Simulation summary

GeSiN2O (P21), (100) surface, 4.8 Å film | DFT-PBEsol | conduction band minimum below the vacuum level 4.25 eV
r-boron nitride (No. 160), 2D form, 2-layer | DFT (LDA) (remark: doubtful) | conduction band minimum below the vacuum level 1.81 eV; vs measured: BN (cubic, F-43m): electron affinity -0.3 eV
trigonal ScAlN2(11-20) surface (No. 156), 8.3 Å thick film | hybrid DFT (HSE06) | conduction band minimum below the vacuum level 1.80 eV
hexagonal PbZnTe2 (No. 186), 2D form, 1L | PBE+D3(BJ) (remark: doubtful) | conduction band minimum below the vacuum level 3.99 eV
CaPb3I8 (P-3m1), sheet, 1 layer | HSE06@PBE | conduction band minimum below the vacuum level 3.35 eV
monoclinic HfZrO4 (hafnium zirconate) (No. 11), (001)-oriented surface, 21.4 Å thick film | HSE06@PBE (remark: doubtful: the cells may differ in a second way, such as a distortion that only some of them made, so their differences needn't come from the stated change) | conduction band minimum below the vacuum level 1.41 eV
monoclinic Pb2SnS3(010) surface (No. 11), 6.3 Å thick film | HSE06@PBE | conduction band minimum below the vacuum level 3.74 eV
2H-aluminum monophosphide(10-10) surface, 10.0 Å thick film | DFT-PBEsol | conduction band minimum below the vacuum level 3.98 eV
MgSnAs2 (R3m), (11-20) surface, 6.4 Å film | DFT (r2SCAN) | conduction band minimum below the vacuum level 5.05 eV
tetragonal InAlN2(110) surface (No. 122), 8.3 Å thick film | rev-vdW-DF2 | conduction band minimum below the vacuum level 4.51 eV
2H-germanium(10-10) surface, H-passivated thin film, t = 10.4 Å | DFT (LDA) | conduction band minimum below the vacuum level 3.80 eV
monoclinic Hf2ZrTiS8 (No. 12), 2D form, 1L | DFT (LDA) | conduction band minimum below the vacuum level 5.85 eV
3C-carborundum(110) surface, H-passivated thin film, t = 6.2 Å | optB88-vdW | conduction band minimum below the vacuum level 2.72 eV
rock salt lithium chloride(110) surface, 5.4 Å thick film | MS2 | conduction band minimum below the vacuum level 1.46 eV
trigonal Al3AsSb2(11-20) surface (No. 156), 10.6 Å thick film | DFT-PBE | conduction band minimum below the vacuum level 4.22 eV
rhombohedral indium(II) selenide, 2D form, 2-layer | PBE+D3(BJ) | conduction band minimum below the vacuum level 4.61 eV; vs measured: InSe (layered, R3m): electron affinity 4.45 eV (few layers)
Bi3SbSe2Te4 (Cm), sheet, 2 layers | DFT (LDA) (remark: doubtful) | conduction band minimum below the vacuum level 5.33 eV
Mo2TeS3 (Cm), sheet, 1 layer | r2SCAN+rVV10 (remark: doubtful) | conduction band minimum below the vacuum level 3.59 eV
orthorhombic Cd2SSe(010) surface (No. 26), 21.9 Å thick film | PBEsol+D3(BJ) | conduction band minimum below the vacuum level 4.60 eV
Ga2SeS, 2D form | HSE06@PBE (remark: doubtful) | conduction band minimum below the vacuum level 3.85 eV
CaH2O2, F substituting for O in a sheet, 12.5% F | DFT-PBE (remark: doubtful) | conduction band minimum below the vacuum level 1.77 eV
t-zirconium(IV) oxide(100) surface, 14.3 Å thick film | DFT-PBEsol (remark: doubtful: the cells may differ in a second way, such as a distortion that only some of them made, so their differences needn't come from the stated change) | conduction band minimum below the vacuum level 2.31 eV; vs measured: ZrO2 (phase not stated): electron affinity 2.5 eV
trigonal Al2PAs(11-20) surface (No. 156), 7.9 Å thick film | DFT-PBE | conduction band minimum below the vacuum level 3.84 eV
GaAlS3 (Cc), (010) surface, 6.4 Å film | DFT (r2SCAN) | conduction band minimum below the vacuum level 3.64 eV